Simulation summary

Calculations on tetragonal CuGa<sub>2</sub>Te<sub>4</sub> (P-42m) with HSE06 hybrid DFT (remark: doubtful: it includes the strain energy of another functional's geometry) yield an E<sub>f</sub> of -0.32 eV per atom. Calculations on Mg4ZnSSeTe3 (Cm) with CAM-B3LYP yield a volume of 28.8 Å³/atom. Calculations on monoclinic Tl<sub>2</sub>HfBr<sub>2</sub>I<sub>4</sub> (C2/m) with HSE06 hybrid DFT yield a volume of 40.7 Å³/atom. Calculations on antiperovskite Sc<sub>3</sub>InN (Pm-3m) (uniaxial strain ∥ [111]: -3%) with HSE06 hybrid DFT yield a computed energy gap of 0.00 eV. Calculations on rhombohedral Sn<sub>4</sub>SSe<sub>2</sub>Te (R3m) (at the lattice parameters of Pb<sub>4</sub>SSe<sub>2</sub>Te) with r2SCAN meta-GGA yield a computed energy gap of 0.41 eV. With SCAN0, we obtain for rhombohedral MgGeN<sub>2</sub> (R3m) a computed lowest direct band-gap energy E<sub>dir</sub> of 2.387 eV. In experiments on MgGeN2 (Pna21), the band gap is 4.28 eV (film, optical transmittance). Calculations on rhombohedral Mg<sub>2</sub>Cu<sub>3</sub>Ge (R-3m) with SG4 yield a volume of 14.5 Å³/atom. With LAK, we obtain for rhombohedral Rb<sub>3</sub>ScBr<sub>6</sub> (R-3) (remark: doubtful) a m<sub>e</sub>* of 3.31 m_0. With r2SCAN meta-GGA, we obtain for HgZnS2 (Pna21) a computed energy gap of 1.08 eV. Calculations on tetragonal CsZnTlF<sub>4</sub> (I4mm) with r2SCAN+SOC yield a computed lowest direct band-gap energy E<sub>dir</sub> of 4.584 eV. With vdW-DF2, we obtain for SnZnSe2 (R3m) a volume of 32.0 Å³/atom. With HSE06 hybrid DFT, we obtain for cubic SiC<sub>2</sub>N<sub>4</sub> (Pn-3m) a lowest optical phonon frequency at Γ (imaginary shown as negative) of -46.27 cm^-1. With DFT (PBEsol), we obtain for hexagonal Hf<sub>4</sub>CuN<sub>2</sub>S (P-6m2) an E<sub>f</sub> of -1.30 eV per atom. Calculations on fluorite-type LuH2 (Fm-3m) with vdW-DF2 yield a volume of 11.1 Å³/atom. In experiments on LuH2 (Fm-3m), the volume is 10.62 Å³/atom (diffraction). With HSE06 hybrid DFT, we obtain for orthorhombic Hf<sub>3</sub>GeC (Cmcm) a computed energy gap of 0.00 eV. With vdW-DF2, we obtain for orthorhombic GaBNP (Pmc2<sub>1</sub>) a volume of 12.9 Å³/atom. With PET-OMat-S (machine-learned potential), we obtain for orthorhombic Ti<sub>4</sub>Co<sub>3</sub>Cu (Pmmm) (remark: without LO-TO splitting) a highest Γ-point phonon frequency of 293 cm^-1. With Stillinger-Weber (force field), we obtain for HgZn3S4 (Cm) a lowest optical phonon frequency at Γ (imaginary shown as negative) of 69.51 cm^-1. Calculations on tetragonal BeZn<sub>3</sub>Te<sub>4</sub> (I-42m) (under biaxial strain of +1% in the (001) plane) with r2SCAN meta-GGA yield a computed energy gap of 2.23 eV. Calculations on AuInTe4 (C2/m) with SevenNet-0 (machine-learned potential) yield a lowest optical phonon frequency at Γ (imaginary shown as negative) of -42.77 cm^-1. Calculations on t-HfO<sub>2</sub> (under biaxial strain of +1.2% in the (100) plane) with WC yield a computed lowest direct band-gap energy E<sub>dir</sub> of 4.622 eV. Measurements on unstrained HfO2 (monoclinic, P21/c) find a smallest direct gap of 5.61 eV (powder, 300 K, diffuse reflectance). With r2SCAN meta-GGA, we obtain for trigonal Cs<sub>2</sub>AgRhCl<sub>6</sub> (P-3m1) (under biaxial strain of +1% in the (10-10) plane) a lowest optical phonon frequency at Γ (imaginary shown as negative) of 39.99 cm^-1, a ⟨ε<sub>∞</sub>⟩ of 3.091 and a direction-averaged n(0) of 1.758. With DFT (PBEsol), we obtain for tetragonal Al<sub>4</sub>PAs<sub>2</sub>Sb (P-42m) (uniaxial strain ∥ [110]: -1.2%) a strain-induced change in total energy of 1.102 meV per atom and a uniaxial tensile stress (negative in compression) of -1.218 GPa. Calculations on monoclinic Ni<sub>10</sub>SnSb (C2/m) with DFT-LDA (remark: doubtful: it includes the strain energy of another functional's geometry) yield an E<sub>f</sub> of -0.05 eV per atom. With HSE06 hybrid DFT, we obtain for hexagonal ordered Sn<sub>0.5</sub>Si<sub>0.5</sub>O<sub>2</sub> (P6<sub>3</sub>) an E<sub>f</sub> of -2.11 eV per atom. With r2SCAN meta-GGA, we obtain for monoclinic TlLiCd<sub>3</sub>O<sub>4</sub> (Cm) a lowest optical phonon frequency at Γ (imaginary shown as negative) of -26.96 cm^-1. Calculations on orthorhombic TiWO<sub>5</sub> (Amm2) with DFT (PBEsol) yield a lowest optical phonon frequency at Γ (imaginary shown as negative) of -334.9 cm^-1. Calculations on rhombohedral Ti<sub>3</sub>TaC<sub>2</sub> (R-3m) with MACE-MPA-0 (machine-learned potential) yield a bulk modulus of 161 GPa. Calculations on orthorhombic K<sub>3</sub>VS<sub>2</sub>Se<sub>2</sub> (Cmm2) with DFT (PBEsol) yield a bulk modulus of 7 GPa. Calculations on B2 CoSi (under biaxial strain of -2.25% in the (001) plane) with HSE06 hybrid DFT yield a volume of 10.3 Å³/atom. Calculations on MgVO3 (Cmcm) (-2% uniaxial strain along [001]) with PET-OMat-S+D3(BJ) (machine-learned potential) (remark: without LO-TO splitting) yield a highest Γ-point phonon frequency of 966 cm^-1. With r2SCAN meta-GGA, we obtain for MoPt2-type VNi<sub>2</sub> (under biaxial strain of -1.6% in the (010) plane) a longest Ni–X distance (X = first-shell neighbor) of 2.518 Å and a (010) out-of-plane strain of 2.171 %.